Computed values

[DFT-PBEsol] BaAsBr(010) slab (No. 9), 9.8 Å slab (remark: doubtful: the cells may differ in a second way, such as a distortion that only some of them made, so their differences needn't come from the stated change): electron affinity = 3.30 eV
[DFT-r2SCAN] ordered In₀.₅Ga₀.₅S, Pb atom occupying a Ga lattice site (PbGa) in a sheet, substituted fraction x = 1/9 (remark: doubtful): electron affinity = 5.15 eV
[HSE06+D4] InCuPI(112̄0) slab (No. 160), 10.3 Å slab: electron affinity = 3.66 eV
[DFT-r2SCAN] Sn₃S₂Se₄ (No. 8), two-dimensional crystal, 1L (remark: doubtful): electron affinity = 5.16 eV
[DFT (LDA)] Bi₂Sb₄Te₉ (No. 12), two-dimensional crystal, number of layers: 2: electron affinity = 4.61 eV
[DFT-r2SCAN] TiSiN2O (Cc), (010) surface, 5.8 Å film: electron affinity = 3.08 eV
[rev-vdW-DF2] ordered Sn₀.₅Ge₀.₅Se₀.₇₅Te₀.₂₅ (No. 6), two-dimensional crystal, 1L (remark: doubtful): electron affinity = 3.77 eV
[DFT (LDA)] Ge₄Si₃C(010) slab (No. 8), 3.8 Å slab: electron affinity = 4.48 eV
[DFT-PBE] Cd₂AsCl(112̄0) slab (No. 156), 4.5 Å slab: electron affinity = 3.75 eV
[HSE06@PBE] Pb₃SnS₂Se₂, two-dimensional crystal (remark: doubtful): electron affinity = 2.88 eV
[PBEsol+D3(BJ)] Sb₂SSeTe (No. 11), two-dimensional crystal, 1L: electron affinity = 4.54 eV
[TPSS] aluminum antimonide(110) slab, 4.4 Å slab: electron affinity = 3.69 eV [experiment: electron affinity 3.6 eV (single crystal, (110) face, 300 K)]
[DFT-PBE] monoclinic hafnium oxide(001) slab (No. 14), 10.5 Å slab (remark: doubtful: the cells may differ in a second way, such as a distortion that only some of them made, so their differences needn't come from the stated change): electron affinity = 2.82 eV [experiment: HfO2 (phase not stated): electron affinity 2.7 eV]
[rSCAN] alpha-germanium selenide, two-dimensional crystal, number of layers: 4: electron affinity = 3.77 eV [experiment: GeSe (Pnma): electron affinity 4.27 eV (ionisation energy less the band gap)]
[DFT-PBE] InAlSbBi(112̄0) slab (No. 160), 9.2 Å slab: electron affinity = 3.85 eV
[DFT (LDA)] platinum disulfide (No. 164), two-dimensional crystal, 1L: electron affinity = 4.81 eV